SiGe (P3m1), +3% biaxial strain in the (0001) plane by MACE-MPA-0 (machine-learned potential) -> V/N 23 Å^3/atom
CoNiSi4 (No. 166), +1% biaxial strain in the (0001) plane by GFN1-xTB (tight binding) -> V/N 14 Å^3/atom
O5RuW (No. 38), +2.25% biaxial strain in the (010) plane by GGA-PBEsol -> V/N 13 Å^3/atom
face-centered cubic copper by DFT-LDA -> V/N 11 Å^3/atom [experimental value: volume = 11.58 Å³/atom (diffraction)]
AsIn4P2Sb (No. 160), +1.6% biaxial strain in the (0001) plane by PBE+D3 -> V/N 30 Å^3/atom
CsMn2P2 (No. 139) by GGA-PBEsol -> V/N 20 Å^3/atom [experimental value: volume = 23.87 Å³/atom (diffraction)]
tantalum (No. 229) by PW91 -> V/N 18 Å^3/atom [experimental value: volume = 18.06 Å³/atom (diffraction)]
GeO8SiSn2 (No. 35), -3.6% biaxial strain in the (010) plane by rigid-ion Morse (force field) -> V/N 10 Å^3/atom
CoNaO8W2 (No. 13) by PBE+U -> V/N 12 Å^3/atom
ordered Sc0.5In0.5N (No. 8), -0.75% uniaxial strain along [010] by BLYP -> V/N 13 Å^3/atom
ReW (No. 65), at 16 GPa by DFT-LDA -> V/N 14 Å^3/atom
Al2Hf (No. 227) by GGA-PBE -> V/N 17 Å^3/atom
rock-salt tin telluride (No. 225) by r²SCAN -> V/N 32 Å^3/atom [experimental value: volume = 31.45 Å³/atom (diffraction)]
NiPtV (No. 47), +3% biaxial strain in the (001) plane by GGA-PBEsol -> V/N 13 Å^3/atom
HfO8TiZr2 (No. 111) by GGA-PBEsol -> V/N 11 Å^3/atom
hexagonal rubidium nickel fluoride by PBE+U -> V/N 15 Å^3/atom [experimental value: volume = 14.10 Å³/atom (diffraction)]
Br3Cs2I3Pb2 (No. 47), at 2 GPa by SevenNet-0 (machine-learned potential) -> V/N 44 Å^3/atom
O6SiSnZn2 (No. 146) by MACE-MPA-0 (machine-learned potential) -> V/N 11 Å^3/atom
ordered Ga0.5Al0.5P (No. 160) by GGA-PBEsol -> V/N 21 Å^3/atom
barium hexaboride (No. 221) by GGA-PBE -> V/N 11 Å^3/atom [experimental value: volume = 11.11 Å³/atom (diffraction)]
FeGeNiV (No. 216) by SevenNet-l3i5 (machine-learned potential) -> V/N 12 Å^3/atom
ordered Ga0.875Al0.125N (No. 8), -1% uniaxial strain along [010] by GGA-PBE -> V/N 12 Å^3/atom
tellurium dichloride (No. 136) by DFT-LDA -> V/N 34 Å^3/atom
Ga7AlAs8 (Cm), +1% biaxial strain in the (100) plane by PET-OMAD-S (machine-learned potential) -> V/N 23 Å^3/atom